Compound & Symmetry & System & Theory & Remark & Result & measured \\
\hline
Cr7Pb & I4/mmm & on the lattice of Cr7Ga & DFT (r2SCAN) & doubtful & elastic stiffness constant C$_{13}$ 84.67 GPa; elastic stiffness constant C$_{33}$ 267.3 GPa; elastic stiffness constant C$_{44}$ 121.5 GPa; highest spin magnetic moment among all atomic sites 3.088 μ_B; Poisson's ratio (Voigt–Reuss–Hill average) 0.179; v$_{L}$ (polycrystal) 5.553 km/s & - \\
MnPtNi2 & P4/mmm & - & DFT (r2SCAN) & - & elastic stiffness constant C$_{13}$ 155.0 GPa; elastic stiffness constant C$_{33}$ 270.8 GPa; elastic stiffness constant C$_{44}$ 137.0 GPa; highest spin magnetic moment among all atomic sites 3.804 μ_B; m$_{L}$ (most magnetic element) 0.026 μ_B; Poisson's ratio (Voigt–Reuss–Hill average) 0.285 & - \\
MnHf$_{2}$ & #139 & - & vdW-DF-cx & - & elastic stiffness constant C$_{13}$ 94.83 GPa; elastic stiffness constant C$_{33}$ 214.2 GPa; elastic stiffness constant C$_{44}$ 25.15 GPa; Poisson's ratio (Voigt–Reuss–Hill average) 0.371; v$_{L}$ (polycrystal) 3.849 km/s; aggregate shear-wave velocity V$_{S}$ 1.740 km/s & - \\
Sn$_{2}$RbCsO$_{3}$ & #166 & - & DFT (PBEsol) & - & elastic stiffness constant C$_{13}$ 4.27 GPa; elastic stiffness constant C$_{33}$ 33.51 GPa; elastic stiffness constant C$_{44}$ 13.38 GPa; Poisson's ratio (Voigt–Reuss–Hill average) 0.185; v$_{L}$ (polycrystal) 3.239 km/s; aggregate shear-wave velocity V$_{S}$ 2.014 km/s & - \\
AlHfMg$_{2}$ & #123 & - & hybrid DFT (HSE06) & - & elastic stiffness constant C$_{13}$ 41.27 GPa; elastic stiffness constant C$_{33}$ 135.0 GPa; elastic stiffness constant C$_{44}$ 66.74 GPa; Poisson's ratio (Voigt–Reuss–Hill average) 0.229 & - \\
Ba5Bi2OTe & P4/mmm & - & DFT (PBEsol) & - & elastic stiffness constant C$_{13}$ 17.84 GPa; elastic stiffness constant C$_{33}$ 60.97 GPa; elastic stiffness constant C$_{44}$ 14.08 GPa; Poisson's ratio (Voigt–Reuss–Hill average) 0.264; v$_{L}$ (polycrystal) 3.131 km/s; aggregate shear-wave velocity V$_{S}$ 1.773 km/s & - \\
Al$_{6}$ScBN$_{8}$ & #156 & - & DFT (PBEsol) & - & elastic stiffness constant C$_{13}$ 114.1 GPa; elastic stiffness constant C$_{33}$ 382.9 GPa; elastic stiffness constant C$_{44}$ 28.10 GPa; Poisson's ratio (Voigt–Reuss–Hill average) 0.404; v$_{L}$ (polycrystal) 8.730 km/s; aggregate shear-wave velocity V$_{S}$ 3.497 km/s & - \\
NbBaP$_{2}$ & #166 & - & DFT (r2SCAN) & - & elastic stiffness constant C$_{13}$ 62.14 GPa; elastic stiffness constant C$_{33}$ 175.6 GPa; elastic stiffness constant C$_{44}$ 75.29 GPa; Poisson's ratio (Voigt–Reuss–Hill average) 0.246; v$_{L}$ (polycrystal) 5.397 km/s; aggregate shear-wave velocity V$_{S}$ 3.134 km/s & - \\
In$_{3}$Cr$_{4}$Hf & #123 & - & DFT (PBEsol) & - & elastic stiffness constant C$_{13}$ 87.95 GPa; elastic stiffness constant C$_{33}$ 153.3 GPa; elastic stiffness constant C$_{44}$ 87.95 GPa; highest spin magnetic moment among all atomic sites 2.894 μ_B; Poisson's ratio (Voigt–Reuss–Hill average) 0.289; v$_{L}$ (polycrystal) 4.490 km/s & - \\
Ca$_{2}$TeCl$_{2}$ & #164 & - & DFT (LDA) & - & elastic stiffness constant C$_{13}$ 40.66 GPa; elastic stiffness constant C$_{33}$ 60.82 GPa; elastic stiffness constant C$_{44}$ 35.45 GPa; Poisson's ratio (Voigt–Reuss–Hill average) 0.310; v$_{L}$ (polycrystal) 4.621 km/s; aggregate shear-wave velocity V$_{S}$ 2.422 km/s & - \\
SnZnBr$_{6}$ & #148 & - & BLYP & - & elastic stiffness constant C$_{13}$ 14.45 GPa; elastic stiffness constant C$_{33}$ 42.16 GPa; elastic stiffness constant C$_{44}$ 11.84 GPa; Poisson's ratio (Voigt–Reuss–Hill average) 0.270; v$_{L}$ (polycrystal) 2.628 km/s; aggregate shear-wave velocity V$_{S}$ 1.476 km/s & - \\
ZnTe (zinc telluride) & #166 & - & r2SCAN+D3(BJ) & - & elastic stiffness constant C$_{13}$ 8.12 GPa; elastic stiffness constant C$_{33}$ 27.05 GPa; elastic stiffness constant C$_{44}$ 8.03 GPa; Poisson's ratio (Voigt–Reuss–Hill average) 0.247 & ZnTe (F-43m): Poisson's ratio = 0.3 (isotropic average of measured elastic constants) \\
GaFe$_{4}$Pt$_{4}$ & #139 & - & DFT (PBEsol) & - & elastic stiffness constant C$_{13}$ 181.8 GPa; elastic stiffness constant C$_{33}$ 276.6 GPa; elastic stiffness constant C$_{44}$ 106.1 GPa; highest spin magnetic moment among all atomic sites 2.736 μ_B; Poisson's ratio (Voigt–Reuss–Hill average) 0.349; v$_{L}$ (polycrystal) 4.607 km/s & - \\
Ag$_{9}$Cr$_{2}$Ti & #123 & - & DFT (r2SCAN) & - & elastic stiffness constant C$_{13}$ 91.93 GPa; elastic stiffness constant C$_{33}$ 113.4 GPa; elastic stiffness constant C$_{44}$ 42.21 GPa; highest spin magnetic moment among all atomic sites 4.174 μ_B; Poisson's ratio (Voigt–Reuss–Hill average) 0.388; v$_{L}$ (polycrystal) 3.823 km/s & - \\
Cu$_{3}$O$_{2}$ & #166 & - & DFT (PBEsol) & - & elastic stiffness constant C$_{13}$ 37.76 GPa; elastic stiffness constant C$_{33}$ 77.03 GPa; elastic stiffness constant C$_{44}$ 10.08 GPa; highest spin magnetic moment among all atomic sites 0.111 μ_B; Poisson's ratio (Voigt–Reuss–Hill average) 0.410; v$_{L}$ (polycrystal) 3.397 km/s & - \\
GaBN$_{2}$ & #187 & - & BEEF-vdW & doubtful: it relaxed to a cell whose proportions differ from the given one's by over 8% & elastic stiffness constant C$_{13}$ -0.04 GPa; elastic stiffness constant C$_{33}$ 12.02 GPa; elastic stiffness constant C$_{44}$ 0.31 GPa; Poisson's ratio (Voigt–Reuss–Hill average) 0.404 & - \\
Pd$_{6}$MnNb & #123 & under 10 GPa & DFT (r2SCAN) & - & elastic stiffness constant C$_{13}$ 190.9 GPa; elastic stiffness constant C$_{33}$ 318.0 GPa; elastic stiffness constant C$_{44}$ 130.8 GPa; highest spin magnetic moment among all atomic sites 4.298 μ_B; Poisson's ratio (Voigt–Reuss–Hill average) 0.314; v$_{L}$ (polycrystal) 5.697 km/s & - \\
Sn$_{2}$Hf$_{2}$S$_{7}$Se & #156 & - & rVV10 & - & elastic stiffness constant C$_{13}$ 13.12 GPa; elastic stiffness constant C$_{33}$ 37.37 GPa; elastic stiffness constant C$_{44}$ 9.27 GPa; Poisson's ratio (Voigt–Reuss–Hill average) 0.251 & - \\
MoVN$_{2}$ & #187 & - & DFT (PBEsol) & - & elastic stiffness constant C$_{13}$ 185.1 GPa; elastic stiffness constant C$_{33}$ 863.7 GPa; elastic stiffness constant C$_{44}$ 208.1 GPa; Poisson's ratio (Voigt–Reuss–Hill average) 0.229; v$_{L}$ (polycrystal) 9.340 km/s; aggregate shear-wave velocity V$_{S}$ 5.535 km/s & - \\
infinite-layer NiGdO$_{2}$ & - & - & hybrid DFT (HSE06) & - & elastic stiffness constant C$_{13}$ 50.77 GPa; elastic stiffness constant C$_{33}$ 289.6 GPa; elastic stiffness constant C$_{44}$ 33.92 GPa; highest spin magnetic moment among all atomic sites 6.976 μ_B; Poisson's ratio (Voigt–Reuss–Hill average) 0.309; v$_{L}$ (polycrystal) 5.473 km/s & - \\
NbAu$_{3}$S$_{3}$Se & #160 & with the lattice vectors of Ag$_{3}$NbS$_{3}$Se & DFT (PBEsol) & - & elastic stiffness constant C$_{13}$ 23.32 GPa; elastic stiffness constant C$_{33}$ 53.28 GPa; elastic stiffness constant C$_{44}$ 25.11 GPa; Poisson's ratio (Voigt–Reuss–Hill average) 0.250; v$_{L}$ (polycrystal) 3.023 km/s; aggregate shear-wave velocity V$_{S}$ 1.745 km/s & - \\
CuIr & #141 & - & DFT (PBEsol) & - & elastic stiffness constant C$_{13}$ 229.6 GPa; elastic stiffness constant C$_{33}$ 396.2 GPa; elastic stiffness constant C$_{44}$ 136.8 GPa; Poisson's ratio (Voigt–Reuss–Hill average) 0.344; v$_{L}$ (polycrystal) 4.891 km/s; aggregate shear-wave velocity V$_{S}$ 2.386 km/s & - \\
Ca$_{2}$SrAs$_{2}$ & #164 & - & DFT (r2SCAN) & - & elastic stiffness constant C$_{13}$ 26.98 GPa; elastic stiffness constant C$_{33}$ 49.38 GPa; elastic stiffness constant C$_{44}$ 32.66 GPa; Poisson's ratio (Voigt–Reuss–Hill average) 0.257; v$_{L}$ (polycrystal) 4.541 km/s; aggregate shear-wave velocity V$_{S}$ 2.597 km/s & - \\
HfGeO4 & I41/amd & - & DFT (PBEsol) & - & elastic stiffness constant C$_{13}$ 143.2 GPa; elastic stiffness constant C$_{33}$ 457.2 GPa; elastic stiffness constant C$_{44}$ 90.36 GPa; Poisson's ratio (Voigt–Reuss–Hill average) 0.315; v$_{L}$ (polycrystal) 6.646 km/s; aggregate shear-wave velocity V$_{S}$ 3.453 km/s & - \\
AuAlS2 & P42/m & - & WC & doubtful: it relaxed to a cell whose proportions differ from the given one's by over 8% & elastic stiffness constant C$_{13}$ 11.02 GPa; elastic stiffness constant C$_{33}$ 80.63 GPa; elastic stiffness constant C$_{44}$ 6.76 GPa; Poisson's ratio (Voigt–Reuss–Hill average) 0.301; v$_{L}$ (polycrystal) 2.677 km/s; aggregate shear-wave velocity V$_{S}$ 1.428 km/s & - \\
RhHf & #123 & with the lattice vectors of TiRh & DFT (PBEsol) & - & elastic stiffness constant C$_{13}$ 336.9 GPa; elastic stiffness constant C$_{33}$ 427.9 GPa; elastic stiffness constant C$_{44}$ 96.24 GPa; Poisson's ratio (Voigt–Reuss–Hill average) 0.408; v$_{L}$ (polycrystal) 5.226 km/s; aggregate shear-wave velocity V$_{S}$ 2.060 km/s & - \\
Al6N5P & R3 & - & DFT (r2SCAN) & - & elastic stiffness constant C$_{13}$ 87.08 GPa; elastic stiffness constant C$_{33}$ 323.9 GPa; elastic stiffness constant C$_{44}$ 92.83 GPa; Poisson's ratio (Voigt–Reuss–Hill average) 0.252; H$_{V}$ (empirical estimate) 15.83 GPa; v$_{L}$ (polycrystal) 10.09 km/s & - \\
PdSe (palladium monoselenide) & #194 & - & DFT (PBEsol) & - & elastic stiffness constant C$_{13}$ 108.2 GPa; elastic stiffness constant C$_{33}$ 193.7 GPa; elastic stiffness constant C$_{44}$ 16.82 GPa; Poisson's ratio (Voigt–Reuss–Hill average) 0.451 & - \\
Hf3SSe5 & P31m & - & rev-vdW-DF2 & - & elastic stiffness constant C$_{13}$ 8.37 GPa; elastic stiffness constant C$_{33}$ 38.64 GPa; elastic stiffness constant C$_{44}$ 11.91 GPa; Poisson's ratio (Voigt–Reuss–Hill average) 0.209 & - \\
ZrSrTeO$_{6}$ & #149 & - & DFT (r2SCAN) & - & elastic stiffness constant C$_{13}$ 52.48 GPa; elastic stiffness constant C$_{33}$ 95.25 GPa; elastic stiffness constant C$_{44}$ 40.00 GPa; Poisson's ratio (Voigt–Reuss–Hill average) 0.298; v$_{L}$ (polycrystal) 5.581 km/s; aggregate shear-wave velocity V$_{S}$ 2.991 km/s & - \\
PdSrBr$_{6}$ & #148 & - & DFT (r2SCAN) & - & elastic stiffness constant C$_{13}$ 18.77 GPa; elastic stiffness constant C$_{33}$ 41.26 GPa; elastic stiffness constant C$_{44}$ 11.67 GPa; Poisson's ratio (Voigt–Reuss–Hill average) 0.338; v$_{L}$ (polycrystal) 2.817 km/s; aggregate shear-wave velocity V$_{S}$ 1.395 km/s & - \\
In$_{2}$Ba$_{3}$O$_{5}$Se & #123 & - & DFT (r2SCAN) & - & elastic stiffness constant C$_{13}$ 47.16 GPa; elastic stiffness constant C$_{33}$ 93.27 GPa; elastic stiffness constant C$_{44}$ 31.36 GPa; Poisson's ratio (Voigt–Reuss–Hill average) 0.297; v$_{L}$ (polycrystal) 4.554 km/s; aggregate shear-wave velocity V$_{S}$ 2.445 km/s & - \\